| Crystal | Space group | System | Functional | Remark | Result | experimental value |
|---|---|---|---|---|---|---|
| Sn3SiGe4 | P3m1 | neutral Ge vacancy (site 2 of 4), 32-atom cell, from the pure elements | LDA | doubtful: it includes the strain energy of another functional's geometry | formation enthalpy 1.9 eV | - |
| VRu2Fe | Fm-3m | Mo substituting for V, 1 in 8 | PBEsol | - | substitutional energy 0.9 eV | - |
| zinc-blende AlP | F-43m | neutral Al-on-P antisite, 32-atom cell, P-rich | PET-OMat-S (machine-learned potential) | - | formation enthalpy 5.4 eV | - |
| Hf2NbC3 | Immm | - | PBE | doubtful: it includes the strain energy of another functional's geometry | formation energy from the elements -0.9 eV/atom | - |
| In2GaPAs2 | No. 156 | substitutional magnesium on the indium site (next to 4 As), on 1 of 8 sublattice sites | PBEsol | - | unit-cell parameter a 4.114 Å; lattice constant c 10.31 Å; ⟨d⟩ from the doped site to its 4 NNs 2.544 Å; relative variation of the volume per atom -1.159 % | - |
| SiC | P63/mmc | - | PBEsol | - | unit-cell parameter a 2.852 Å; lattice constant c 4.733 Å; mass density 3.995 g/cm³; mean NN distance 2.027 Å; minimum nearest-neighbour distance 2.027 Å | SiC (α (mainly 6H), P63mc): density 3216 kg/m³, or 3.216 g/cm³ (ceramic, hot-pressed, Al-based sintering aid) |
| indium monoselenide | No. 160 | two-dimensional crystal, 1L | HSE06@PBE | - | theoretical band gap 2.4 eV | InSe (R3m): band gap 1.67 eV (nanostructure, 3 layers, 300 K, Photoluminescence) |
| ordered NiSi0.5Ge0.5(010) | No. 26 | 5.6 Å thick film | PBE | - | density of electronic states g(E) within roughly 0.2 eV on either side of the Fermi level 0.633 states/eV per atom | - |
| tetragonal SrHfO3 | I4/mcm | - | vdW-DF-C09 | doubtful: it includes the strain energy of another functional's geometry | formation energy from the elements -3.7 eV/atom | SrHfO3 (Pnma): formation enthalpy -426.26 kcal/mol (298 K) |
| ordered In0.5Al0.5N | No. 156 | neutral missing indium atom (site 3 of 3), 36-atom cell, chemical potentials of the pure elements | PW91 | doubtful: it includes the strain energy of another functional's geometry | formation enthalpy 5.6 eV | - |
| Ga3AlN2As2 | No. 156 | neutral arsenic interstitial, 32-atom simulation cell | PBE | - | maximum host-atom displacement 1.127 Å | - |
| InGaSSe | No. 160 | two-dimensional crystal, 2-layer stack | PBE+D3 | - | electron effective mass m* 0.16 mₑ | - |
| InGaAlP3 | No. 44 | neutral missing indium atom, 30-atom simulation cell | PBEsol | - | theoretical largest gap near EF 1.118 eV; theoretical occupied-unoccupied gap 0.000 eV | - |
| HfTi2N3(110) | No. 139 | 6.5 Å thick film | PBEsol | - | surface formation energy 1.5 J m⁻² | - |
| Sn2SeO3 | R-3m | - | MACE-MPA-0 (machine-learned potential) | - | formation energy from the elements -1.3 eV/atom | - |
| TaNb2C3 | No. 164 | substitutional tungsten on the niobium site, on 1 of 8 sublattice sites | PBE | - | density of electronic states g(E) within roughly 0.4 eV on either side of the Fermi level 0.347 states/eV per atom | - |
| MoP | P-6m2 | (11-20) surface, 11.2 Å film | PBEsol | - | surface formation energy 2.7 J m⁻² | - |
| orthorhombic cobalt ditelluride(010) | - | 9.4 Å thick film | PBEsol | - | density of electronic states g(E) within roughly 0.2 eV on either side of the Fermi level 0.767 states/eV per atom; DOS spin polarization near EF -4.54 % | - |
| Cd2TiSnO6 | No. 146 | - | PBEsol | - | static relative permittivity 17 | - |
| InGa3Al2N6 | No. 156 | neutral interstitial hydrogen, 36-atom simulation cell | PBE | doubtful | total spin magnetic moment of the cell 0.125 μB; largest on-site spin moment 0.016 μB | - |
| T′-Nd2CuO4 | I4/mmm | (100) surface, 3.9 Å film | PBE | - | net magnetic moment μ 0.9 Bohr magnetons per atom | - |
| Ac4O4Br3Cl | No. 107 | - | r²SCAN | - | atomic volume 23 A^3/atom | - |
| Sc6In2GaN9 | P-31m | - | PBE | doubtful | directionally averaged hole effective mass (harmonic mean) 0.417 mₑ | - |
| GaAlNAs(11-20) | No. 160 | 5.3 Å thick film | PET-OMat-S (machine-learned potential) | - | surface formation energy 0.4 J m⁻² | - |
| Ga2NAs | Cm | neutral As vacancy (site 1 of 4), 32-atom cell, from the pure elements | MACE-MPA-0 (machine-learned potential) | - | formation enthalpy 1.3 eV | - |
| manganese ditelluride(001) | No. 205 | 6.3 Å thick film | PBE | - | work function 4.3 eV | - |
| NbSi2C3 | No. 156 | neutral carbon-on-silicon antisite defect (site 1 of 2), 24-atom simulation cell | SCAN | - | density of electronic states g(E) within roughly 0.4 eV on either side of the Fermi level 0.251 states/eV per atom | - |
| PtZnSn2(10-10) | No. 164 | 15.2 Å thick film | r²SCAN | - | density of electronic states g(E) within roughly 0.2 eV on either side of the Fermi level 0.390 states/eV per atom | - |
| cubic indium nitride | - | - | PBE | - | unit-cell parameter a 5.041 Å; mass density 6.681 g/cm³; mean NN distance 2.183 Å; average distance d_avg from In to the 4 nearest atoms 2.183 Å | a = 4.98 Å (3C, 298 K), density 6.97 g/cm³ (cubic, X-ray) |
| ordered W0.5Mo0.5N | No. 194 | - | PBE | - | formation energy from the elements -0.4 eV/atom | - |
| Sr3ZrHf2O9 | No. 65 | - | r²SCAN | - | mass density 6.765 g/cm³; mean NN distance 2.220 Å; unit-cell parameter a 5.828 Å; b 17.48 Å; lattice constant c 4.120 Å; average distance d_avg from Hf to the 6 nearest atoms 2.055 Å | - |
| Al3GaP4 | P-43m | neutral P interstitial, 32-atom cell | PBE | - | theoretical largest gap near EF 0.423 eV; theoretical occupied-unoccupied gap 0.000 eV | - |